Calculated properties

Task: estimate the HSE06@PBE result for a (10-10)-oriented surface of wurtzite InP (thickness t = 14.6 Å).
Answer: computed smallest direct gap 1.443 eV
When InP (P63mc) is measured, the band gap is 1.42 eV (nanostructure, 300 K, photoluminescence).

Task: estimate the DFT-PBEsol result for the (110) surface of ZrGeTe4 (space group Cmc21) (11.5 Å film).
Answer: computed smallest direct gap 0.585 eV

Q: What does PBE+D3 give for a 2D sheet of BiSbSeTe<sub>2</sub> (space group C2/m) (thickness of 3 layers)?
A: The computed smallest direct gap is 0.319 eV.

Q: What does DFT-HSE06 give for ScAgP<sub>2</sub>S<sub>6</sub> (space group P-31c)?
A: The computed smallest direct gap is 3.003 eV.

Q: What does DFT-HSE06 give for the (010) surface of Mg2CdHg2S2Te3 (space group Cm) (6.5 Å film)?
A: The computed smallest direct gap is 2.536 eV.

Task: estimate the DFT-HSE06 result for Hf<sub>2</sub>TiS<sub>6</sub> (space group C2/m).
Answer: computed smallest direct gap 1.372 eV

Task: estimate the HSE06@PBE result for Zn<sub>2</sub>SSe (space group P3m1).
Answer: computed smallest direct gap 2.789 eV

Task: estimate the DFT-r2SCAN result for BiScSe<sub>2</sub>Te (space group R3m).
Answer: computed smallest direct gap 0.933 eV

Task: estimate the HSE06@PBE result for a (11-20)-oriented surface of Al<sub>2</sub>PAs (space group P3m1) (thickness t = 7.9 Å).
Answer: computed smallest direct gap 2.456 eV

Task: estimate the DFT-PBE result for a (0 0 1)-oriented surface of LuTaO<sub>4</sub> (space group P2/c) (thickness t = 5.2 Å).
Answer: computed smallest direct gap 3.316 eV

Q: What does SCAN give for NbVO<sub>5</sub> (space group Cm)?
A: The computed smallest direct gap is 2.282 eV.

Q: What does DFT-HSE06 give for a sheet of GeBiSbSe4 (space group R3m) (1 layer)?
A: The computed smallest direct gap is 0.688 eV.

Task: estimate the PBE0@PBE result for the (10-10) surface of YF3 (space group P-3m1) (10.2 Å film).
Answer: computed smallest direct gap 9.997 eV

Task: estimate the HSE06@PBE result for a (11-20)-oriented surface of Na<sub>2</sub>PdC<sub>2</sub> (space group P-3m1) (thickness t = 4.5 Å).
Answer: computed smallest direct gap 2.314 eV
In experiments on bulk Na2PdC2 (P-3m1), the smallest direct gap is 2.09 eV (powder, diffuse reflectance).

Q: What does DFT-HSE06 give for the (11-20) surface of TiSiC2 (space group P3m1) (9.7 Å film)?
A: The computed smallest direct gap is 1.731 eV.

Task: estimate the revPBE+D3 result for BiSbTe<sub>3</sub> (space group R3m) (remark: doubtful: the gap is so narrow that the bands may be crossed or inverted).
Answer: computed smallest direct gap 0.090 eV